PET-OMat-S+D3(BJ) (machine-learned potential) run on wurtzite mercury telluride finished: cell volume per atom = 35.2 Å³/atom [experimental value: HgTe (F-43m): volume = 33.85 Å³/atom (diffraction)]
r2SCAN run on SbSnV₂ in Pmmm, no. 47, m/n superlattice, m = 1, n = 1 finished: formation energy = -0.14 eV per atom